| compound | symmetry | method | result | measured |
|---|---|---|---|---|
| Y3Mn3Ga2Al | P-62m | r²SCAN | density 5.30 g/cm3; energy above the lowest-energy combination of other phases 3 meV per atom; atomization energy per atom 3.95 eV atom⁻¹; N(E$_F$) 0.30 per eV per atom | - |
| Mo1 O3 | P2$_1$/c, monoclinic | r2SCAN+rVV10 | calculated band gap 2.24 eV | Mo1 O3 (orthorhombic alpha-Mo1 O3, Pnma): band gap 3.2 eV |
| Bi8 Te9 | R-3m, rhombohedral | GGA-PBE | magnetic moment 0.00 μ_B/atom | - |
| As4 Au7 Rb2 | C2, monoclinic | GGA-PBE | V/N 29.8 Å3/atom | - |